First-principles data

| crystal | symmetry | case | functional | remark | result | measured |
|---|---|---|---|---|---|---|
| Al1 As1 Ga1 N1 | Pmm2 | - | DFT (LDA) | - | N(E) within ~0.2 eV of E_F 0.160 states/eV per atom; mean Fermi speed 3.988 10⁵ m/s | - |
| C2 Ge1 Si7 | Cm | in the unit cell of SnSi7C2 | DFT-HSE06 | - | calculated min. direct gap 0.928 eV | - |
| Ba1 O6 Sr1 Zr2 | I-42m | - | DFT (LDA) | doubtful | hole effective mass m_h* harmonically averaged over directions 2.504 m_e | - |
| Zr6FeGaSn | P-6 | -1% biaxial strain in the (0001) plane | mBEEF | - | calculated E_g 0.00 eV | - |
| TiCo7 | P-6m2 | +0.75% biaxial strain in the (0001) plane | SevenNet-0 (machine-learned potential) | - | strain-induced change in total energy 1.309 meV/atom; mean in-plane normal stress in the tension-positive convention 2.449 GPa | - |
| Mn1 N2 Se2 | P-3m1 | - | DFT (LDA) | - | calculated E_g 0.00 eV | - |
| C2H5Cl | P21/c | external pressure of 3 GPa | r2SCAN+D3(BJ) | doubtful | minimum optical phonon frequency ω_min at the Γ point (imaginary modes negative) 53.43 cm-1 | - |
| SrLiSeF | P4/nmm | - | DFT-PBEsol | - | modulus of rigidity (Hill average) 31.22 GPa; Hill-averaged Young's modulus 77.40 GPa; C11 105.0 GPa; C12 18.70 GPa; C13 33.48 GPa | - |
| Al2 B1 C1 Co6 | R-3m | - | PET-OMat-S (machine-learned potential) | - | heat of formation -0.27 eV atom⁻¹ | - |
| YZn2O6 | P-31m | - | DFT-r2SCAN | - | mass per unit volume 4.904 g/cm³; average nearest-neighbour interatomic distance 1.980 Å; unit-cell edge length a 4.986 Å; cell length c 4.964 Å; average of the 6 shortest interatomic distances from the Zn site 1.941 Å | - |
| N1 Sr1 | C2/m | - | DFT-r2SCAN | - | average volume per atom 21.5 Å³ per atom | - |
| Ge3 Mo2 Si3 Ti1 | C2 | +2.4% axial strain in the [010] direction | MS2 | - | N(E) within ~0.2 eV of E_F 0.352 states/eV per atom | - |
| Pd3Cu7 | C2/m | - | MACE-MPA-0 (machine-learned potential) | - | modulus of rigidity (Hill average) 53.46 GPa; Hill-averaged Young's modulus 142.5 GPa; Poisson's ratio (Voigt–Reuss–Hill average) 0.333; v_L (polycrystal) 4.691 km/s; polycrystalline transverse sound velocity 2.350 km/s; Debye temperature from elastic wave velocities 332.8 K | - |
| S1 Te2 Y6 | C2/m | - | vdW-DF-C09 | doubtful: it includes the strain energy of another functional's geometry | heat of formation -1.01 eV atom⁻¹ | - |
| F6 Mn1 Sn1 | P-1 | - | HSEsol | - | average volume per atom 15.4 Å³ per atom | F6 Mn1 Sn1 (R-3): volume 14.93 Å³/atom (diffraction) |
| Al1 As6 B1 Ga4 | P3m1 | - | DFT-PBEsol | - | C44 40.68 GPa; Poisson's ratio (Voigt–Reuss–Hill average) 0.252; Vickers hardness H_V from an empirical formula 6.759 GPa; v_L (polycrystal) 5.198 km/s; polycrystalline transverse sound velocity 2.994 km/s; Debye temperature from elastic wave velocities 357.4 K | - |
| Ir3Co4 | Immm | at 6 GPa | DFT (LDA) | - | N(E) within ~0.2 eV of E_F 1.474 states/eV per atom; spin polarization near E_F 4.52 %; largest on-site spin moment 0.636 μB | - |
| Mg3WN4 | C2/m | +1% biaxial strain in the (001) plane | DFT-r2SCAN | - | hole effective mass m_h* harmonically averaged over directions 0.823 m_e; strain-induced change in total energy 0.859 meV/atom; mean in-plane normal stress in the tension-positive convention 1.288 GPa | - |
| Ca1 Sb1 | P63/mmc | - | PET-OMat-S (machine-learned potential) | - | average volume per atom 32.9 Å³ per atom | - |
| YF3 | Pmmn | - | DFT-PBEsol | - | average volume per atom 11.5 Å³ per atom | YF3 (Pnma): volume 11.96 Å³/atom (diffraction) |
| Cu1 K4 Rb1 Sb2 | R-3m | - | PET-MAD-S 1.6 (machine-learned potential) | - | C44 5.08 GPa; Poisson's ratio (Voigt–Reuss–Hill average) 0.296 | - |
| Sb4 Te3 | R-3m | - | WC | doubtful: it includes the strain energy of another functional's geometry | heat of formation -0.06 eV atom⁻¹ | - |
| Sr2LiAuIn4 | Amm2 | - | MACE-MPA-0 (machine-learned potential) | - | minimum optical phonon frequency ω_min at the Γ point (imaginary modes negative) 47.69 cm-1 | - |
| full-Heusler MnCo2Sn | - | +1.5% (111) biaxial strain | PBEsol+DMFT | - | long-time d-shell moment in the paramagnet (maximum over sites) 3.552 μB; maximum equal-time d-shell moment 3.702 μB | - |